β-SeCl4 / RPBE (remark: it relaxed far from the starting structure) / unit-cell edge length a 18.885 angstrom / b lattice parameter 10.771 angstrom / c-axis length 18.013 angstrom / unit-cell angle β 112.85 °
thallium mercury selenide (Tl2Hg3Se4) (C2/c, monoclinic) / HSEsol / unit-cell edge length a 11.991 angstrom / b lattice parameter 6.898 angstrom / c-axis length 13.327 angstrom / unit-cell angle β 115.49 °
cesium mercury selenide (Cs2HgSe2) (Pbam, orthorhombic) / PBEsol / calculated direct band gap 1.93 eV [experimental value: optical gap 3.0 eV (at an unstated temperature, by diffuse reflectance, on a powder)]
C15 CaAl2 / r²SCAN / unit-cell edge length a 7.967 angstrom [experimental value: a = 8.02 Å (C15 Laves)]
LiNiPO4 (Pnma) / MS2 / cell volume per atom 10 A^3/atom [experimental value: volume 9.81 Å³/atom (diffraction)]
L12 LuPt3 (Pm-3m) / MS2 / cell volume per atom 16 A^3/atom [experimental value: volume 16.33 Å³/atom (diffraction)]
C15 TaCo2 (Fd-3m, cubic) / MS2 / enthalpy of formation -0.2 eV/atom
Co3Al2Si3O12 (Ia-3d) / HSE06 / cell volume per atom 9 A^3/atom [experimental value: volume 9.41 Å³/atom (diffraction)]
hexagonal perovskite Ba3MgSb2O9 / HSEsol / unit-cell edge length a 5.794 angstrom / c-axis length 14.317 angstrom [experimental value: a = 5.844, c = 14.409 Å (diffraction)]
barium manganese arsenide (BaMn2As2) (I4/mmm, tetragonal) / LAK / Mn spin magnetic moment ms 4.08 μ_B [experimental value: ordered moment 3.88 μB (tetragonal ThCr2Si2-type, for Mn, 10 K, neutron powder diffraction)]
Sr2SnS3F2 (Pnma, orthorhombic) / r²SCAN+D3 / enthalpy of formation -2.5 eV/atom
α-Sb5O7I / BEEF-vdW / calculated band gap Eg 2.6 eV [experimental value: optical gap 3.3 eV (2MC, single crystal, 298 K, optical absorption edge)]
monoclinic WO2 (P21/c) / rVV10 / calculated band gap Eg 0.0 eV
magnesium oxide (MgO) / vdW-DF-cx / K0 153 GPa [experimental value: bulk modulus 162 GPa (periclase, 298 K)]
cubic antiperovskite MgNi3C / LAK / cell volume per atom 11 A^3/atom
tetragonal Mn2B (I4/mcm) / PET-OMat (a learned potential that was trained on PBE), at its own relaxed structure and not DFT's / cell volume per atom 9 A^3/atom [experimental value: volume 9.29 Å³/atom (diffraction)]
KB3O5 (P21/c) / BEEF-vdW / unit-cell edge length a 9.497 angstrom / b lattice parameter 6.734 angstrom / c-axis length 21.344 angstrom / unit-cell angle β 94.35 °
double perovskite Ba2MgWO6 / PET-OMat, harmonic, on a structure that the potential relaxed and DFT didn't (remark: without LO-TO splitting) / highest phonon wavenumber at q = 0 (without LO–TO splitting) 779 1/cm [experimental value: highest zone-centre phonon 812 cm⁻¹ (powder, Raman)]
ZrCl3 (P63/mcm) / vdW-DF3-opt2 / cell volume per atom 26 A^3/atom [experimental value: ZrCl3 (C2/m): volume 40.84 Å³/atom (diffraction)]
K4Ge(P2S6)2 (C2/c, monoclinic) / r²SCAN / energy of cohesion 3.47 eV/atom
Pr3Ga3Ge2O10S3 (P-62c, hexagonal), on the r2SCAN structure / B3LYP (remark: 4f levels left out) / calculated band gap Eg 4.8 eV
sulvanite Cu3NbS4 (P-43m, cubic), on the r2SCAN structure / DD-RSH-CAM with spin-orbit coupling / calculated band gap Eg 3.2 eV
SrIn2As2 (P63/mmc) / SCAN / elastic modulus C33 98.7 GPa / elastic modulus C44 29.8 GPa / elastic modulus C66 33.2 GPa
sodalite-type Ca4Al6WO16 (I-43m, cubic) / revPBE+D3 (remark: D3 may have made this false) / enthalpy of formation -2.9 eV/atom
orthorhombic Fe7C3 (Pnma, orthorhombic) / HSE06 (remark: it relaxed far from the starting structure) / K0 145 GPa [experimental value: Fe7C3 (phase not stated): bulk modulus 186 GPa (300 K, ferromagnetic, from 0-7 GPa compression fit, powder X-ray diffraction)]
reedmergnerite (NaSi3BO8) / r²SCAN / G (polycrystalline average) 50.5 GPa / aggregate Young's modulus 124 GPa / isotropic Poisson's ratio 0.229 / elastic modulus C11 229 GPa / elastic modulus C12 13.5 GPa / elastic modulus C13 50.7 GPa
LaIr2 (Fd-3m) / RPBE / enthalpy of formation -0.7 eV/atom
alpha-MnAs / OFR2 / total magnetic moment per atom 1.5 μ_B/atom [experimental value: saturation moment per atom 1.7 μB (hexagonal NiAs-type, single crystal, 0 K, magnetization)]
matlockite-type BaClF (P4/nmm, tetragonal) / MS2 / cell volume per atom 23 A^3/atom [experimental value: volume 23.56 Å³/atom (diffraction)]
iridium selenide (IrSe2) (Pnma, orthorhombic), on the r2SCAN structure / r²SCAN with independent particles and HSE06's gap, where absorption reaches 1 per μm (remark: by direct transitions alone, 0.42 eV above the indirect gap) / calculated opt. band gap 1.11 eV [experimental value: band gap 1.0 eV (powder, 300 K, optical absorption)]
CsTa3O6(SeO3)2 (P-3m1, trigonal), on the r2SCAN structure / HISS / calculated direct band gap 4.96 eV
omeiite (OsAs2) / rev-vdW-DF2 / enthalpy of formation -0.2 eV/atom